DFT results

Calculations on PtHfSe2Te2 [#6] with optB88-vdW yield a near-Fermi-level density of states (DOS, window half-width ≈ 0.2 eV) of 0.161 states/eV per atom.
With PBEsol+D3, we obtain for InGaTe3 [Cmc21] (remark: doubtful: it includes the strain energy of another functional's geometry) a heat of formation of -0.24 eV atom⁻¹.
With SevenNet-l3i5 (machine-learned potential), we obtain for Zn2IrSr [#160] (-4.5% biaxial strain in the (0001) plane) a wavenumber of the lowest-lying optical phonon at the Brillouin zone centre (negative if imaginary) of 74.95 cm^-1.
Calculations on Zn3LiRbO4 [#8] with HSE12s yield a computed VBM–CBM gap of 3.75 eV.
With GAM, we obtain for Zn2Mg3O5 [#166] (+0.8% biaxial strain in the (0001) plane) an E(ε) − E(0) of 1.047 meV/atom and a mean in-plane stress (negative in compression) of 2.633 GPa.
Calculations on Bi4Sc7Zr [#121] with PBEsol yield a volume of 23.7 Å3/atom.
With PET-OMat-S (machine-learned potential), we obtain for wurtzite cadmium(II) telluride (+0.75% biaxial strain in the (11-20) plane) a volume of 36.7 Å3/atom. When unstrained CdTe (F-43m) is measured, the volume is 34.01 Å³/atom (diffraction).
With PBEsol, we obtain for LaSrNaBr6 [#143] a heat of formation of -2.12 eV atom⁻¹.
With AM05, we obtain for NiZn5O6 [#12] a largest local spin magnetic moment μ_spin of 1.492 Bohr magnetons.
Calculations on ZnMgO2 [#123] with PBEsol+D3(BJ) yield a volume of 9.3 Å3/atom.
With r²SCAN, we obtain for LiLaSTe [#166] (+1.5% biaxial strain in the (10-10) plane) a wavenumber of the lowest-lying optical phonon at the Brillouin zone centre (negative if imaginary) of 52.61 cm^-1.
With LDA, we obtain for Cd2Si2As3N [#5] (remark: doubtful: it includes the strain energy of another functional's geometry) a mixing energy relative to CdSiAs2 and CdSiN2 in the I-42d structure of 100.2 meV/atom.
Calculations on K2GeBr4 [#12] (-0.5% biaxial strain in the (001) plane) with HSE06 yield a computed minimum direct band gap of 3.403 eV.
With PBEsol, we obtain for diruthenium trioxide (Ru2O3) [#71] a computed VBM–CBM gap of 0.00 eV.
Calculations on Cu2SrBaAs2 [#164] (on the lattice of BaSrPt2As2) with LDA yield a near-Fermi-level density of states (DOS, window half-width ≈ 0.2 eV) of 0.218 states/eV per atom.
Calculations on Ba2As [Fm-3m] with PBEsol yield a computed VBM–CBM gap of 0.00 eV.
With PET-OMat-S (machine-learned potential), we obtain for In2P3N5 [#119] (at 2 GPa) a wavenumber of the lowest-lying optical phonon at the Brillouin zone centre (negative if imaginary) of -446.1 cm^-1.
Calculations on MgYCu2Si2 [P-3m1] (on the lattice of MgYPt2Si2) with r²SCAN yield a basal-plane resistivity due to electron-phonon scattering at 300 K of 27.81 micro-ohm cm, a phonon contribution to the c-axis resistivity at 300 K of 25.35 micro-ohm cm, a λe-ph of 0.508 and a mean free path le of conduction electrons at 300 K of 6.478 nm.
Calculations on RbScTe2 [R-3m] with TASK yield a harmonic mean of the directional hole effective masses of 0.365 m₀.
With vdW-DF3-opt1, we obtain for YPd4Ag [F-43m] a heat of formation of -0.55 eV atom⁻¹.
Calculations on gallium sesquitelluride (Ga2Te3) [#109] (+1.5% biaxial strain in the (001) plane) with PBEsol (remark: without LO-TO splitting) yield a top zone-centre optical mode of 248 cm^-1.
Calculations on Sc3MgO [#221] with MACE-MPA-0 (machine-learned potential) yield a volume of 18.5 Å3/atom.
Calculations on SbSe2 [#12] with B3LYP+SOC yield a computed VBM–CBM gap of 1.50 eV.
Calculations on CaGeN [#129] (+1% uniaxial strain along [001]) with HISS (remark: without LO-TO splitting) yield a top zone-centre optical mode of 777 cm^-1.
Calculations on CuAuSrGe2 [#119] (+2.25% biaxial strain in the (001) plane) with r²SCAN yield a near-Fermi-level density of states (DOS, window half-width ≈ 0.2 eV) of 0.310 states/eV per atom, an E(ε) − E(0) of 7.871 meV/atom and a mean in-plane stress (negative in compression) of 2.732 GPa.
Calculations on V6Ge2P [P-62m] with PBEsol yield a heat of formation of -0.55 eV atom⁻¹.
Calculations on Bi3GaSeTe5 [#6] with rVV10 yield a heat of formation of -0.23 eV atom⁻¹.
Calculations on ZnNa2GeS3Te [#8] with PBEsol yield a computed VBM–CBM gap of 0.65 eV.
Calculations on Ti4Bi2Sb5As [Amm2] with LDA yield a volume of 20.7 Å3/atom.
With ωB97X, we obtain for ZnHgSSe [#156] (+3% biaxial strain in the (0001) plane, other dimensions held) a computed minimum direct band gap of 4.864 eV.
Calculations on AlLaF6 [#148] with PBEsol yield a stiffness matrix element C33 of 39.33 GPa, a stiffness matrix element C44 of 19.02 GPa, a Poisson's ratio νH in the Hill approximation of -0.171, a longitudinal wave speed cL in a polycrystal of 2.877 km s⁻¹, a polycrystalline transverse sound velocity of 2.178 km s⁻¹ and a Debye temperature from elastic wave velocities of 268.8 K.
Calculations on Ba4N2FCl [#166] with r2SCAN-L yield a volume of 25.0 Å3/atom.